compound & space group & system & theory & remark & result & lab value \\
\hline
strontium calcium tin oxide SrCaSn₂O₆ & Imm2, orthorhombic & - & r²SCAN & - & lattice constant a 5.696 Å; lattice constant b 7.989 Å; lattice constant c 5.702 Å; density 5.902 g/cm³; mean distance to the nearest neighbour 2.128 Å & - \\
6H-CSi & - & -1.2% (112̄0) biaxial strain & GGA-PBEsol & - & lattice constant a 3.055 Å; lattice constant c 14.93 Å; density 3.285 g/cm³; mean distance to the nearest neighbour 1.869 Å; shortest distance from Si to its first shell of neighbours 1.868 Å; longest distance from Si to its first shell of neighbours 1.879 Å & unstrained CSi (6H, P63mc): a = 3.08, c = 15.12 Å (298 K), density = 3.21 g/cm³ \\
Co3Ni3Sb2 & P4mm & - & GGA-PBEsol & - & lattice constant a 3.663 Å; lattice constant c 7.306 Å; density 10.10 g/cm³; mean distance to the nearest neighbour 2.574 Å & - \\
Ge2SbGaTe5 & P3m1 & - & rev-vdW-DF2 & - & lattice constant a 4.195 Å; lattice constant c 16.72 Å; density 6.351 g/cm³; mean distance to the nearest neighbour 2.927 Å; shortest distance from Te to its first shell of neighbours 2.787 Å; longest distance from Te to its first shell of neighbours 3.189 Å & - \\
β-NaFeO2-type MgN₂Si & - & -1.2% strain applied along the [010] axis & GGA-PBEsol & - & lattice constant a 5.302 Å; lattice constant b 6.394 Å; lattice constant c 5.009 Å; density 3.145 g/cm³; mean distance to the nearest neighbour 1.823 Å; shortest distance from N to its first shell of neighbours 1.735 Å & MgN2Si (Pna21): a = 5.272, b = 6.473, c = 4.986 Å (300 K, time-of-flight neutron powder diffraction, on the paper's own axes); unstrained MgN2Si (Pna21): density = 3.12 g/cm³ (X-ray density, X-ray powder diffraction) \\
gallium scandium oxide GaScO₃ & R3c, rhombohedral & +1.6% strain applied along the [112̄0] axis & GGA-PBE & - & lattice constant a 5.224 Å; lattice constant c 13.91 Å; density 4.875 g/cm³; mean distance to the nearest neighbour 1.981 Å; shortest distance from O to its first shell of neighbours 1.952 Å; longest distance from O to its first shell of neighbours 2.197 Å & - \\
Pb₂SSe & C2/m, monoclinic & - & GGA-PBEsol & - & lattice constant a 14.08 Å; lattice constant b 4.245 Å; lattice constant c 7.348 Å; density 8.069 g/cm³; mean distance to the nearest neighbour 2.981 Å; β of the conventional cell 99.99 ° & - \\
Ba2ZrSi2O8 & P4bm & +1.5% biaxial strain in the (001) plane & GGA-PBE & - & lattice constant a 8.974 Å; lattice constant c 5.180 Å; density 4.378 g/cm³; mean distance to the nearest neighbour 1.843 Å; shortest distance from Si to its first shell of neighbours 1.606 Å; longest distance from Si to its first shell of neighbours 1.690 Å & - \\
As₂Ga₅PSb₂ & Imm2, orthorhombic & - & GGA-PBE & - & lattice constant a 4.168 Å; lattice constant b 20.88 Å; lattice constant c 5.854 Å; density 5.039 g/cm³; mean distance to the nearest neighbour 2.487 Å & - \\
tetragonal OPb & - & -1.5% (001) biaxial strain & PBE+D3(BJ) & - & lattice constant a 3.970 Å; lattice constant c 5.084 Å; density 9.248 g/cm³; mean distance to the nearest neighbour 2.325 Å; shortest distance from Pb to its first shell of neighbours 2.325 Å; longest distance from Pb to its first shell of neighbours 2.325 Å & unstrained OPb (tetragonal, P4/nmm): density = 9.355 g/cm³; unstrained OPb (α-OPb litharge, tetragonal, P4/nmm): a = 3.98, c = 5.023 Å \\
beta-Ge₂Mo & - & -0.5% (001) biaxial strain & GGA-PBEsol & - & lattice constant a 3.280 Å; lattice constant c 8.211 Å; density 9.068 g/cm³; mean distance to the nearest neighbour 2.667 Å; shortest distance from Ge to its first shell of neighbours 2.663 Å; longest distance from Ge to its first shell of neighbours 2.774 Å & unstrained Ge2Mo (β, I4/mmm): a = 3.313, c = 8.195 Å (X-ray diffraction); unstrained Ge2Mo (β, MoSi2 type, I4/mmm): density = 8.91 g/cm³ (calculated from X-ray cell) \\
silver chromium oxide AgCrO₂ & C2/m, monoclinic & -2% (100) biaxial strain & GGA-PBEsol & - & lattice constant a 5.035 Å; lattice constant b 2.906 Å; lattice constant c 6.304 Å; density 7.048 g/cm³; mean distance to the nearest neighbour 1.988 Å; shortest distance from Ag to its first shell of neighbours 2.080 Å & unstrained AgCrO2 (R-3m): density = 6850 kg/m³ \\
Fe & Fm3̄m, cubic & - & GGA-PBEsol & doubtful & lattice constant a 3.405 Å; density 9.395 g/cm³; mean distance to the nearest neighbour 2.408 Å & a = 3.59 Å (γ, fcc); Fe (Im-3m): density = 7870 kg/m³ (at STP) \\
TiPBr & - & sheet, +3% uniaxial strain in its plane, at right angles to a shortest lattice vector & GGA-PBEsol & - & lattice constant a 3.487 Å; lattice constant b 4.959 Å; mean distance to the nearest neighbour 2.480 Å; height between the outermost atoms 5.470 Å; shortest distance from P to its first shell of neighbours 2.429 Å; longest distance from P to its first shell of neighbours 2.479 Å & - \\
PtNi4Zn5 & C2/m & - & GGA-PBEsol & - & lattice constant a 7.660 Å; lattice constant b 3.805 Å; lattice constant c 8.332 Å; density 10.41 g/cm³; mean distance to the nearest neighbour 2.476 Å; β of the conventional cell 96.22 ° & - \\
W-Mo compound WMo & Cmmm, orthorhombic & +3% (010) biaxial strain & LDA & - & lattice constant a 3.223 Å; lattice constant b 4.310 Å; lattice constant c 4.565 Å; density 14.66 g/cm³; mean distance to the nearest neighbour 2.691 Å; shortest distance from Mo to its first shell of neighbours 2.691 Å & - \\
hafnium platinum chloride HfPtCl₆ & P312, trigonal & external pressure of 3 GPa & PBE+D3(BJ) & - & lattice constant a 5.932 Å; lattice constant c 5.538 Å; density 5.769 g/cm³; mean distance to the nearest neighbour 2.454 Å & - \\
BiSbTe3 & R3m & +0.75% uniaxial strain along [1-100] & PBE+D3(BJ) & - & lattice constant a 4.345 Å; lattice constant c 29.88 Å; density 7.312 g/cm³; mean distance to the nearest neighbour 3.059 Å; shortest distance from Te to its first shell of neighbours 3.008 Å; longest distance from Te to its first shell of neighbours 3.231 Å & - \\
Ga-Al compound GaAl₇ & Cmmm, orthorhombic & -2% strain applied along the [010] axis & GGA-PBEsol & doubtful: the k-mesh, or the interpolation on it, may be too coarse & lattice constant a 8.177 Å; lattice constant c 2.855 Å; mean distance to the nearest neighbour 2.776 Å; shortest distance from Al to its first shell of neighbours 2.772 Å; longest distance from Al to its first shell of neighbours 2.878 Å; mean transverse strain 0.641 % & - \\
gallium aluminum arsenide Ga₃AlAs₄ & P3m1, trigonal & +2.4% strain applied along the [0001] axis & r²SCAN & - & lattice constant a 3.983 Å; lattice constant c 13.49 Å; density 4.801 g/cm³; mean distance to the nearest neighbour 2.459 Å; shortest distance from Al to its first shell of neighbours 2.456 Å; longest distance from Al to its first shell of neighbours 2.507 Å & - \\
C₉Si₃Sn₄ & P3m1, trigonal & +2.4% (0001) biaxial strain & rVV10 & - & lattice constant a 3.063 Å; lattice constant c 27.45 Å; density 4.967 g/cm³; mean distance to the nearest neighbour 1.891 Å; shortest distance from Si to its first shell of neighbours 1.873 Å; longest distance from Si to its first shell of neighbours 1.943 Å & - \\
scandium aluminum nitride ScAlN₂ & P4/mmm, tetragonal & -0.8% (110) biaxial strain & GGA-PBEsol & - & lattice constant a 3.032 Å; lattice constant c 4.281 Å; density 4.218 g/cm³; mean distance to the nearest neighbour 2.130 Å; shortest distance from Sc to its first shell of neighbours 2.130 Å; longest distance from Sc to its first shell of neighbours 2.158 Å & - \\
europium iridium germanide Eu₃Ir₄Ge₁₆ & I4/mmm, tetragonal & - & PBE+U & - & lattice constant a 6.534 Å; lattice constant c 22.50 Å & - \\
Fe-Co-Pd compound Fe₄Co₃Pd & Im3̄m, cubic & - & LDA & - & lattice constant a 5.648 Å; density 9.340 g/cm³; mean distance to the nearest neighbour 2.445 Å & - \\
lead lanthanum titanium oxide PbLa₂TiO₆ & R3̄, rhombohedral & external pressure of 3 GPa & GGA-PBE & - & lattice constant a 6.084 Å; lattice constant c 13.96 Å; density 7.000 g/cm³; mean distance to the nearest neighbour 2.108 Å; shortest distance from La to its first shell of neighbours 2.354 Å; longest distance from La to its first shell of neighbours 2.591 Å & - \\
Mg₂PbSeTe₂ & Imm2, orthorhombic & - & r²SCAN & - & lattice constant a 4.497 Å; lattice constant b 4.714 Å; lattice constant c 20.01 Å; density 4.618 g/cm³; mean distance to the nearest neighbour 2.761 Å & - \\
AsNPbZr & P3m1, trigonal & external pressure of 2 GPa & rev-vdW-DF2 & - & lattice constant a 3.436 Å; lattice constant c 8.496 Å; density 7.404 g/cm³; mean distance to the nearest neighbour 2.406 Å; shortest distance from As to its first shell of neighbours 2.661 Å; longest distance from As to its first shell of neighbours 2.661 Å & - \\
Lu-Pr-Sn compound LuPrSn₆ & P4/mmm, tetragonal & +0.8% (001) biaxial strain & GGA-PBE & - & lattice constant a 4.781 Å; lattice constant c 9.262 Å; density 8.065 g/cm³; mean distance to the nearest neighbour 3.309 Å; shortest distance from Sn to its first shell of neighbours 3.289 Å; longest distance from Sn to its first shell of neighbours 3.381 Å & - \\
TaNbAsP & Pmm2 & +1.5% biaxial strain in the (001) plane & r²SCAN & - & lattice constant a 3.435 Å; lattice constant b 3.445 Å; lattice constant c 11.45 Å; density 9.307 g/cm³; mean distance to the nearest neighbour 2.576 Å; shortest distance from As to its first shell of neighbours 2.616 Å & - \\
Li₁₆N₈OSb₂ & R3̄, rhombohedral & external pressure of 6 GPa & GGA-PBE & - & lattice constant a 5.884 Å; lattice constant c 24.98 Å; density 3.210 g/cm³; mean distance to the nearest neighbour 1.976 Å; shortest distance from Sb to its first shell of neighbours 2.010 Å; longest distance from Sb to its first shell of neighbours 2.012 Å & - \\
BrFePRb & Cc, monoclinic & - & GGA-PBEsol & doubtful & lattice constant a 7.327 Å; lattice constant b 11.82 Å; lattice constant c 5.240 Å; density 3.953 g/cm³; mean distance to the nearest neighbour 2.479 Å; β of the conventional cell 110.9 ° & - \\
AlB₂Mn₂ MAB phase & Cmmm, orthorhombic & - & GGA-PBE & - & lattice constant a 2.889 Å; lattice constant b 11.09 Å; lattice constant c 2.833 Å; density 5.799 g/cm³; mean distance to the nearest neighbour 2.006 Å & a = 2.921, b = 11.071, c = 2.897 Å (single crystal, 296 K, single-crystal X-ray diffraction, on the paper's own axes) \\